Computed values

Formula  Symmetry  System  Method  Remark  Result  observed
Gd1 K1 Po2  P63/mmc, no. 194  -  SCAN+rVV10  -  mean atomic volume 38 Å3/atom  -
r-BN  R3m  +1.5% biaxial strain in the (0001) plane  HSE06+BSE  -  binding energy Eb of the lowest-energy direct exciton 0.823 eV; E_opt (first bright exciton) 5.089 eV; real part of the complex refractive index at 589 nm with excitonic effects 2.224  unstrained BN (cubic (zincblende), F-43m): refractive index = 2.117 (at 589 nm, 300 K); unstrained BN (hexagonal, P63/mmc): exciton binding energy = 130 meV
Al2 Ga1 N4 Sc1  Cmmm, no. 65  +2.4% uniaxial strain parallel to [100]  HSE06+BSE  -  real part of the complex refractive index at 589 nm with excitonic effects 2.574  -
P1 Sc3 Te2  I4/mmm, no. 139  -  HSE06  -  mean atomic volume 23 Å3/atom  -
As1 Cu1 Na2  Cmcm, no. 63  +2% uniaxial strain parallel to [001]  SevenNet-l3i5 (machine-learned potential)  without LO-TO splitting  top zone-centre optical mode 261 cm^-1  -
Al6 Nb2 Pt3 Ta1  Cmmm, no. 65  -  HISS  doubtful: the cell and its end members may not have kept one structure  alloy formation enthalpy from the P4/mmm parent compounds NbPtAl2 and TaPtAl2 0.665 meV atom⁻¹  -
Ra2YAsO6  Fm-3m  -  PET-MAD-S 1.6 (machine-learned potential)  -  K0 125 GPa  -
Pt1 Te5  P2/m, no. 10  [010]–[100] shear strain: +1.12%  HSE06  -  frequency of the lowest Γ-point optical mode (negative values denote imaginary frequencies) 23.62 cm^-1  -
Au1 Pt3 Ru2 V2  Fmmm, no. 69  -  PBEsol  -  ΔEf -0.2 eV per atom  -
Br1 I3 Mg2  Pm, no. 6  -  r2SCAN+D3(BJ)-ATM  -  mean atomic volume 33 Å3/atom  -
Ti6ZnAl  Pm-3  -  PET-OMAD-S (machine-learned potential)  -  K0 110 GPa  -
ScInAlN3  P-3m1  -  MS0  -  hole conductivity effective mass (directional harmonic mean) 0.629 m_e  -
Ta4ZnC2S  P-6m2  -  SevenNet-0 (machine-learned potential)  -  VRH shear modulus G 51.15 GPa; Hill-averaged Young's modulus 139.5 GPa; elastic stiffness constant C11 235.9 GPa; elastic stiffness constant C12 116.7 GPa; elastic stiffness constant C13 147.2 GPa; elastic stiffness constant C33 243.3 GPa  -
MgSnO3  C2/m  -  PET-OMAD-S (machine-learned potential)  -  mean atomic volume 12 Å3/atom  -
Cd1 Sb2  Pna21, no. 33  -  PBEsol  -  mean atomic volume 35 Å3/atom  -
Al1 B2 Ga1 In1 N5  Cm, no. 8  biaxial ε∥ = -2.4%, (001) plane  r2SCAN  -  total (electronic + ionic) dielectric constant 13  -
Ir1 Mg1 Zn2  I4/mmm, no. 139  -  PBEsol  -  θD from elastic constants 322.2 K  -
Au1 Li1 Pt1 Ti1  I-4m2, no. 119  -  PBEsol  -  N(E) within ~0.2 eV of EF 0.677 states/eV per atom; mean magnitude of the group velocity on the Fermi surface 4.891 10⁵ m/s; VRH shear modulus G 33.37 GPa; Hill-averaged Young's modulus 93.01 GPa; ħω_p (directional average) 5.396 eV; (ρλ)_avg over directions 8.534 10⁻¹⁶ Ω m²  -
Cs1 In1 O2  R3m, no. 160  -  mBJ  -  electron effective mass 0.39 m_e  -
Ir1 K1 O6 Rb2  Fm-3m, no. 225  -  MS0  -  mean atomic volume 18 Å3/atom  -
Cd3 S1 Se1 Te1  Cm, no. 8  -  LDA  -  computed band-gap energy 0.2 eV  -
Al3 As5 In2  Imm2, no. 44  -  PBE0  -  mean atomic volume 25 Å3/atom  -
ScAuGe  F-43m  +0.8% uniaxial strain along [111]  LDA  -  mean atomic volume 19 Å3/atom  unstrained ScAuGe (P63mc): volume = 18.34 Å³/atom (diffraction)
Al2 Ba1 Cd2  I4/mmm, no. 139  -  HSE06  -  K0 43 GPa  -
B2 Ba1 Mg1 O5  C2, no. 5  biaxial ε∥ = -0.5%, (100) plane  PBEsol  -  mean atomic volume 13 Å3/atom  -
Sr5SSe4  I4/mmm  at 1 GPa  PBEsol  -  total (electronic + ionic) dielectric constant 11  -
B3 P1 Sb2  P3m1, no. 156  -  PET-OMat-S+D3(BJ) (machine-learned potential)  -  ΔEf 0.2 eV per atom  -
Hg1 K2 Se2  I4/mmm, no. 139  -  SOGGA11  -  hole conductivity effective mass (directional harmonic mean) 1.361 m_e  -
As1 Bi3 Ga3 In1  Amm2, no. 38  -  HSE06  -  ΔEf -0.1 eV per atom  -
caesium nitrate  Pmmn, no. 59  biaxial ε∥ = +2%, (100) plane  r2SCAN  -  total (electronic + ionic) dielectric constant 6  unstrained CsNO3 (phase not stated): static permittivity = 8.3 (single crystal, along c, 298 K, at 500 kHz)
H1 K3 Te1  Pm-3m, no. 221  -  SG4  -  mean atomic volume 30 Å3/atom  -
Bi1 In1 O2 Sc1  I4mm, no. 107  biaxial ε∥ = +1.2%, (001) plane  rMS-RPBEl  -  N(E) within ~0.2 eV of EF 0.226 states/eV per atom; strain energy Es 2.405 meV atom⁻¹; average in-plane normal stress (+ tensile, − compressive) 1.994 GPa  -